DFT results

pyrite-type PtSb2 (Pa-3), (001) surface, 6.5 Å film; r2SCAN meta-GGA (remark: doubtful: it includes the strain energy of another functional's geometry); surface energy γ 0.81 J m⁻²
ordered Hf0.5Zr0.5S2 (P2/m), hafnium-site bismuth (BiHf), 1-in-4 replacement; r2SCAN+D3(BJ); cell length a 5.716 Å; unit-cell parameter b 3.708 Å; lattice parameter c 6.423 Å; avg. dopant–NN distance (6 neighbors) 2.755 Å; ΔV/V (per-atom volumes) 1.143 %
Al2TeSe, Bi substituting for Se in a sheet, 1 in 9; PBE0@PBE (remark: doubtful); ionization energy 5.84 eV
Ag2Se (silver selenide) (P212121); DFT (PBE); V/N 20.5 Å3/atom [experimental value: volume 19.86 Å³/atom (290 K, diffraction)]
ordered Sn0.375Si0.125Ge0.5 (P3m1), neutral germanium-site vacancy (VGe) (site 3 of 4), relative to the pure elements, supercell of 32 atoms; DFT (PBE) (remark: doubtful: it includes the strain energy of another functional's geometry); defect formation energy 1.15 eV
SnF2 (Fm-3m); LAK (remark: doubtful: it includes the strain energy of another functional's geometry); enthalpy of formation -2.45 eV per atom [experimental value: SnF2 (monoclinic, C2/c): formation enthalpy -649 kJ/mol]
bcc Fe (Im-3m), neutral Fe vacancy, 32-atom cell; DFT (PBE); DOS near E_F (about ±0.4 eV) 1.000 states/eV per atom; spin polarization around the Fermi energy 18.22 %; total spin magnetic moment of the cell 69.21 Bohr magnetons; maximum spin magnetic moment on a single atom 2.381 Bohr magnetons
SnBiSbTe4 (R3m), atomically thin sheet, 1L nanosheet; DFT-LDA (remark: doubtful); ionization energy 5.23 eV
FeCoNi (P3m1), neutral Ni-on-Fe antisite, 27-atom cell; r2SCAN meta-GGA; DOS near E_F (about ±0.4 eV) 0.969 states/eV per atom; spin polarization around the Fermi energy -72.88 %; total spin magnetic moment of the cell 46.42 Bohr magnetons; maximum spin magnetic moment on a single atom 2.922 Bohr magnetons
MoPt2Si3 (Pmc21), platinum-site palladium (PdPt) (5-fold site), 12.5% Pd substitution; vdW-DF; DOS near E_F (about ±0.4 eV) 0.223 states/eV per atom
ordered Bi2Se1.5Te1.5 (Cm), bismuth-site germanium (GeBi) (site 3 of 4), 1-in-12 replacement; rVV10; cell length a 7.484 Å; unit-cell parameter b 4.320 Å; lattice parameter c 20.23 Å; avg. dopant–NN distance (6 neighbors) 3.024 Å; ΔV/V (per-atom volumes) -1.516 %
PbI2 (lead iodide) (Cmce), atomically thin sheet, 3-layer stack; DFT-LDA; electron effective mass m* 0.25 m₀
Ba2PbSnO6 (C2/m), neutral barium-site vacancy (VBa), periodic cell with 30 atoms; DFT (PBE); mean radial displacement of the defect's first coordination shell (positive outward) 0.141 Å; largest atomic shift in the host crystal 0.298 Å
NiSi (nickel monosilicide) (Pmmn); r2SCAN meta-GGA; cell length a 2.966 Å; unit-cell parameter b 3.270 Å; lattice parameter c 4.668 Å; crystallographic density D_x 6.368 g/cc; avg. NN distance r_NN 2.334 Å; shortest interatomic distance 2.334 Å [experimental value: a = 3.021 Å (synchrotron powder XRD, on the paper's own axes); NiSi (Pnma): density 5.93 g/cm³]
hcp Cu (P63/mmc), (0001) surface, 19.1 Å film; PET-OMat-S (machine-learned potential); surface energy γ 1.40 J m⁻² [experimental value: Cu (Fm-3m): mean surface energy 1.67 J/m² (solid-vapour, used for boundary data at 1065 C)]
HfZr2CN2 (P-3m1), neutral zirconium-site vacancy (VZr), periodic cell with 24 atoms; vdW-DF-C09; DOS near E_F (about ±0.4 eV) 0.162 states/eV per atom
pseudocubic cadmium indium selenide, neutral cadmium-site vacancy (VCd), periodic cell with 28 atoms; DFT (PBE); mean radial displacement of the defect's first coordination shell (positive outward) -0.519 Å; largest atomic shift in the host crystal 0.738 Å
ordered Hf0.6Zr0.4N (R-3m); revPBE; DOS near E_F (about ±0.4 eV) 0.320 states/eV per atom
MgTaNbO6 (P-421m), W substituting for Nb, 1 in 4; DFT (PBEsol); substitution energy 2.51 eV
MnFe3 (Cmmm), (010) surface, 7.9 Å film; MEAM (force field); surface energy γ 2.14 J m⁻²
CuNiAl (I4mm), (100) surface, 5.9 Å film; PET-OMat-S (machine-learned potential); surface energy γ 1.89 J m⁻²
InGaAlAs3 (11-20) (P3m1), 4.2 Å thin film; DFT (PBE); ionization energy 5.32 eV
fcc Ca (Fm-3m); r2SCAN meta-GGA; V/N 43.2 Å3/atom [experimental value: volume 43.63 Å³/atom (299 K, diffraction)]
In3P2As (P3m1), neutral indium-site vacancy (VIn) (next to 3 As and 1 P), relative to the pure elements, supercell of 24 atoms; DFT (PBEsol) (remark: doubtful: it includes the strain energy of another functional's geometry); defect formation energy 3.67 eV
BiSbTe3, sheet; DFT (PBEsol); cell length a 4.278 Å; unit-cell parameter b 7.431 Å; thickness t measured between outermost atomic centres 7.432 Å
cristobalite-type BPO4 (I-4), neutral P vacancy, 30-atom cell; r2SCAN meta-GGA; total spin magnetic moment of the cell 1 Bohr magnetons; maximum spin magnetic moment on a single atom 0.203 Bohr magnetons
hcp silver (0001), 7.0 Å thin film; DFT (PBEsol) (remark: doubtful); DOS near E_F (about ±0.2 eV) 0.305 states/eV per atom
SnGe2SeTe2 (P3m1), neutral tin-site vacancy (VSn), relative to the pure elements, supercell of 24 atoms; DFT (PBE) (remark: doubtful); defect formation energy 0.96 eV
L12 LaTl3, thallium-site mercury (HgTl), 1-in-24 replacement; vdW-DF-cx; DOS near E_F (about ±0.4 eV) 0.436 states/eV per atom
B1 scandium nitride (001), 11.2 Å thin film; DFT (PBEsol); surface energy γ 1.34 J m⁻²
t-tellurium (0001), 6.0 Å thin film; HSE06 hybrid DFT; calculated band gap 0.74 eV [experimental value: bulk Te (P3121): band gap 0.33 eV (0 K)]
ordered Mg0.5Zn0.5O (P3m1), zinc-site copper (CuZn) (site 1 of 2), 1-in-8 replacement; DFT (PBEsol); total spin magnetic moment of the cell 1.001 Bohr magnetons; maximum spin magnetic moment on a single atom 0.567 Bohr magnetons